Computed values

LiMg7 (P-6m2); DFT-PBEsol (remark: without LO-TO splitting); top optical phonon 286 cm-1
Bi3Al2Ga (#44); DFT-PBEsol (remark: without LO-TO splitting); top optical phonon 279 cm-1
yttrium tantalate (YTaO4) (#115); MACE-MPA-0 (machine-learned potential) (remark: without LO-TO splitting); top optical phonon 655 cm-1; vs experiment: YTaO4 (M fergusonite (monoclinic)): highest zone-centre phonon = 825 cm⁻¹ (Raman-active modes only, Raman spectroscopy)
B3P2As (#8); GFN1-xTB (tight binding) (remark: without LO-TO splitting); top optical phonon 768 cm-1
Ti2SnPb3O9 (#99); SevenNet-l3i5 (machine-learned potential) (remark: without LO-TO splitting); top optical phonon 884 cm-1
InAg2Au (#156); PET-OMat-S (machine-learned potential) (remark: without LO-TO splitting); top optical phonon 154 cm-1
C14 Mn2Ta, (0001) biaxial strain, ε = +0.8%; DFT-PBEsol (remark: without LO-TO splitting); top optical phonon 310 cm-1
AlB2-type titanium diboride; DFT-PBE (remark: without LO-TO splitting); top optical phonon 881 cm-1
cuprite-type argentous oxide; DFT-r2SCAN (remark: without LO-TO splitting); top optical phonon 549 cm-1; vs experiment: highest zone-centre phonon = 540 cm⁻¹ (powder, 300 K, far-infrared absorption)
RbCs2I3 (#139); DFT-PBE (remark: without LO-TO splitting); top optical phonon 64 cm-1
PbCdTe2 (#160); DFT-PBEsol (remark: without LO-TO splitting); top optical phonon 142 cm-1
NiMo (#123), (001) biaxial strain, ε = +0.8%; DFT-r2SCAN (remark: without LO-TO splitting); top optical phonon 237 cm-1
In2NP (P-4m2), on the lattice of In2NAs; PBE+D3(BJ) (remark: without LO-TO splitting); top optical phonon 405 cm-1
ferrous selenide (FeSe), 2D sheet, isotropic in-plane strain of -1.5%; PET-OMat-S (machine-learned potential) (remark: without LO-TO splitting); top optical phonon 330 cm-1
cobalt dichloride (CoCl2), 2D sheet, isotropic in-plane strain of +1.2%; MACE-MPA-0 (machine-learned potential) (remark: without LO-TO splitting); top optical phonon 217 cm-1
copper indium diselenide (CuInSe2) (#115); DFT-r2SCAN (remark: without LO-TO splitting); top optical phonon 208 cm-1; vs experiment: CuInSe2 (I-42d): highest zone-centre phonon = 212 cm⁻¹ (unpolarised far-infrared reflectivity)
PbGe (F-43m); DFT-PBEsol (remark: without LO-TO splitting); top optical phonon 181 cm-1
HgMgSeTe (#160); PBE+D3(BJ) (remark: without LO-TO splitting); top optical phonon 262 cm-1
Ti2HfPb3O9 (#123); SevenNet-l3i5 (machine-learned potential) (remark: without LO-TO splitting); top optical phonon 702 cm-1
Sn7C (#215), -4.5% (001) biaxial strain, out-of-plane dimension fixed; GFN1-xTB (tight binding) (remark: without LO-TO splitting); top optical phonon 587 cm-1
h-scandium mononitride; DFT-PBE (remark: without LO-TO splitting); top optical phonon 496 cm-1; vs experiment: ScN (Fm-3m): highest zone-centre phonon = 340.7 cm⁻¹ (film, spectroscopic ellipsometry)
InP (Pa-3), on the lattice of InAs; DFT-PBEsol (remark: without LO-TO splitting); top optical phonon 280 cm-1; vs experiment: unstrained InP (zinc blende, F-43m): highest zone-centre phonon = 302 cm⁻¹ (confocal micro-Raman)
La2GeSiO7 (#8); MACE-MPA-0 (machine-learned potential) (remark: without LO-TO splitting); top optical phonon 914 cm-1
cubic BaTiO3 (Pm-3m), -2% biaxial strain in the (001) plane; rigid-ion Morse (force field) (remark: without LO-TO splitting); top optical phonon 669 cm-1; vs experiment: unstrained BaTiO3 (tetragonal perovskite, P4mm): highest zone-centre phonon = 520 cm⁻¹ (powder, 300 K, Raman spectroscopy)